Simulation summary

We ran r²SCAN on YTi3N4 in P63/mmc, No. 194 and found that its density of states within about 0.4 eV of the Fermi level is 0.369 states/eV per atom, its shear modulus (Hill average) is 173.6 GPa, its Young's modulus (Hill average) is 424.2 GPa, its elastic constant C11 is 471.3 GPa, its elastic constant C12 is 130.1 GPa and its elastic constant C13 is 147.3 GPa.
We ran HSE on Hf4NiPd7Pb4 in P-43m and found that its density of states within about 0.4 eV of the Fermi level is 0.301 states/eV per atom.
When TiNbCo2Cu in Cmmm, No. 65 is calculated with HSE, the density of states within about 0.4 eV of the Fermi level is 0.562 states/eV per atom.
We ran GGA-PBEsol on MoRuIrO6 in P-3m1 (at 4 GPa) and found that its density of states within about 0.4 eV of the Fermi level is 0.355 states/eV per atom and its spin polarisation near the Fermi level is -24.65 %.
When Si5C in P2/m, No. 10 (-2.25% biaxial strain in the (001) plane) is calculated with r²SCAN, the density of states within about 0.4 eV of the Fermi level is 0.094 states/eV per atom.
When MgCd2Y3Au2Ag in Amm2, No. 38 (Amm2 order with 67% unlike pairs) is calculated with HSE, the density of states within about 0.4 eV of the Fermi level is 0.556 states/eV per atom.
When InGa6Sb5As2 in R3m, No. 160 (+3% biaxial strain in the (0001) plane) is calculated with AM05, the density of states within about 0.4 eV of the Fermi level is 0.073 states/eV per atom.
When LiO2 in Pa-3, No. 205 (at 10 GPa) is calculated with r2SCAN-L, the density of states within about 0.4 eV of the Fermi level is 1.124 states/eV per atom.
When HfTiIr4Zn2 in P4/mmm, No. 123 (P4/mmm order with 100% unlike pairs) is calculated with optB88-vdW, the density of states within about 0.4 eV of the Fermi level is 0.243 states/eV per atom.
We ran HSE on Sn3Sb2Se6 in P-31m, No. 162 (+1.5% shear strain between [11-20] and [0001]) and found that its density of states within about 0.4 eV of the Fermi level is 0.096 states/eV per atom.
We ran GGA-PBEsol on Pd2Pt7AuAg in Cm (+0.5% biaxial strain in the (010) plane) and found that its density of states within about 0.4 eV of the Fermi level is 1.294 states/eV per atom, its energy relative to the unstrained cell is 0.404 meV/atom and its mean in-plane stress, positive in tension is 0.782 GPa.
When C12H36Br2P4Tc in I-42m is calculated with rev-vdW-DF2, the density of states within about 0.4 eV of the Fermi level is 0.060 states/eV per atom, the spin polarisation near the Fermi level is -69.44 % and the largest spin moment on one atom is 0.785 μB.
We ran rev-vdW-DF2 on NbZr3Se6Te2 in P3m1, No. 156 and found that its density of states within about 0.4 eV of the Fermi level is 0.602 states/eV per atom.
When La4Ni4Ge2AsP in Imm2, No. 44 is calculated with r²SCAN, the density of states within about 0.4 eV of the Fermi level is 0.638 states/eV per atom.
We ran LDA on La2NiO4 in Cmce, No. 64 and found that its density of states within about 0.4 eV of the Fermi level is 0.285 states/eV per atom, its spin polarisation near the Fermi level is -42.64 % and its largest spin moment on one atom is 0.429 μB. As measured, it has an ordered moment of 1.7 μB (for Ni, roughly, by neutron diffraction).
We ran rVV10 on C26H12Br4FeO2S12 in C2/c, No. 15 (-1% biaxial strain in the (001) plane) and found that its density of states within about 0.4 eV of the Fermi level is 0.115 states/eV per atom, its spin polarisation near the Fermi level is -40.70 %, its largest spin moment on one atom is 3.636 μB, its energy relative to the unstrained cell is 0.216 meV/atom and its mean in-plane stress, positive in tension is -0.213 GPa.